Computed values

| Crystal | Symmetry | Case | Theory | Result | experiment |
|---|---|---|---|---|---|
| K$_{2}$PtSb$_{2}$ | Cmcm | - | MACE-MPA-0+D3(BJ) (machine-learned potential) | lowest zone-center optical phonon frequency (negative if imaginary) 37.29 cm^-1 | - |
| AuCuSb | F$\bar{4}$3m | - | PBEsol | lowest zone-center optical phonon frequency (negative if imaginary) 98.58 cm^-1 | - |
| Be$_{4}$SeO$_{7}$ | F$\bar{4}$3m | - | r2SCAN | lowest zone-center optical phonon frequency (negative if imaginary) 161.3 cm^-1 | - |
| RuCu$_{2}$Al | F$\bar{4}$3m | - | r2SCAN | lowest zone-center optical phonon frequency (negative if imaginary) 177.6 cm^-1 | - |
| CuBSSe | Cc | - | PBEsol+U | lowest zone-center optical phonon frequency (negative if imaginary) 84.47 cm^-1; average ε$_{∞}$ 8.038; static refractive index n(0) averaged over directions 2.835 | - |
| MgSe | P4$_{2}$/mnm | +1.6% biaxial strain in the (100) plane, other dimensions held | r2SCAN+D3(BJ) | lowest zone-center optical phonon frequency (negative if imaginary) 30.65 cm^-1; average ε$_{∞}$ 4.080; static refractive index n(0) averaged over directions 2.020 | unstrained MgSe (phase not stated): refractive index = 2.42 (at 589 nm); unstrained MgSe (rock salt, Fm-3m): electronic permittivity = 5.9 |
| ordered Sn$_{0.125}$Si$_{0.875}$ | Cm | -1.6% biaxial strain in the (001) plane | GFN1-xTB (tight binding) | lowest zone-center optical phonon frequency (negative if imaginary) 51.96 cm^-1 | - |
| Na$_{2}$Ag$_{3}$Br$_{5}$ | C2/m | - | r2SCAN | lowest zone-center optical phonon frequency (negative if imaginary) 37.96 cm^-1; average ε$_{∞}$ 4.026; static refractive index n(0) averaged over directions 2.006 | - |
| Cu$_{3}$Ga$_{2}$ | C2/m | - | PBEsol | lowest zone-center optical phonon frequency (negative if imaginary) 118.3 cm^-1; electron-phonon coupling constant λ 0.306; electronic mean free path ℓ at 300 K 15.80 nm | - |
| BeCdSe$_{2}$ | P$\bar{4}$m2 | on the lattice of BeZnSe2 | r2SCAN+D4 | lowest zone-center optical phonon frequency (negative if imaginary) 67.85 cm^-1; average ε$_{∞}$ 6.230; static refractive index n(0) averaged over directions 2.496; Δn (n$_{e}$ − n$_{o}$) 0.030 | - |
| Sc$_{2}$SSe$_{2}$ | Immm | - | PBEsol | lowest zone-center optical phonon frequency (negative if imaginary) 107.6 cm^-1; Tr(κ$_{L}$)/3 at 300 K 9.022 W/(m K); average lattice thermal conductivity of the isotopically pure crystal at 300 K 9.189 W/(m K) | - |
| CuPt | R$\bar{3}$m | - | SevenNet-l3i5 (machine-learned potential) | lowest zone-center optical phonon frequency (negative if imaginary) 60.18 cm^-1 | - |
| Cd$_{4}$LaY | F$\bar{4}$3m | on the lattice of Mg4LaY | HSE06 | lowest zone-center optical phonon frequency (negative if imaginary) 52.32 cm^-1 | - |
| MgGa2SnAs4 | I-42m | - | PBEsol | lowest zone-center optical phonon frequency (negative if imaginary) 62.30 cm^-1; Tr(κ$_{L}$)/3 at 300 K 11.51 W/(m K); lattice thermal conductivity in the c direction at 300 K 11.56 W/(m K); average lattice thermal conductivity of the isotopically pure crystal at 300 K 11.69 W/(m K) | - |
| NiGe | P4/nmm | -1.5% biaxial strain in the (110) plane | r2SCAN | lowest zone-center optical phonon frequency (negative if imaginary) 119.3 cm^-1 | - |
| CoSn | P2$_{1}$/m | - | PET-OMat-S (machine-learned potential) | lowest zone-center optical phonon frequency (negative if imaginary) 117.1 cm^-1 | - |
| Cd$_{4}$SSe$_{2}$Te | Cmmm | - | PBEsol | lowest zone-center optical phonon frequency (negative if imaginary) -30.53 cm^-1 | - |
| Fr2AsOCl4F | I4mm | -1.6% uniaxial strain along [001] | PET-MAD-S 1.6 (machine-learned potential) | lowest zone-center optical phonon frequency (negative if imaginary) -57.15 cm^-1 | - |
| Y$_{2}$S$_{3}$ | C2/m | on the lattice of Sc2S3 | HSE06 | lowest zone-center optical phonon frequency (negative if imaginary) 102.6 cm^-1 | - |
| LuTaS$_{4}$ | C2/c | +1.5% uniaxial strain along [001] | r2SCAN | lowest zone-center optical phonon frequency (negative if imaginary) 69.75 cm^-1 | - |
| TiNb$_{2}$Si$_{2}$C$_{5}$ | P3m1 | - | SevenNet-0 (machine-learned potential) | lowest zone-center optical phonon frequency (negative if imaginary) 52.36 cm^-1 | - |
| YAlO3 | Pmc21 | - | PBEsol | lowest zone-center optical phonon frequency (negative if imaginary) 118.1 cm^-1; average ε$_{∞}$ 4.016; Tr(κ$_{L}$)/3 at 300 K 9.069 W/(m K); average lattice thermal conductivity of the isotopically pure crystal at 300 K 9.072 W/(m K); static refractive index n(0) averaged over directions 2.004 | YAlO3 (orthorhombic distorted perovskite (Pbnm), Pnma): electronic permittivity = 3.625 (single crystal, along b, 300 K, spectroscopic ellipsometry); YAlO3 (orthorhombic, Pnma): thermal conductivity = 11 W/(m K); YAlO3 (perovskite): refractive index = 1.94 (emission peak 347 nm) |
| HfMo2Se5Te | Cm | - | rVV10 | lowest zone-center optical phonon frequency (negative if imaginary) 51.46 cm^-1 | - |
| NaICl$_{2}$ | C2/c | +2% biaxial strain in the (001) plane | PBE0 | lowest zone-center optical phonon frequency (negative if imaginary) 31.95 cm^-1 | - |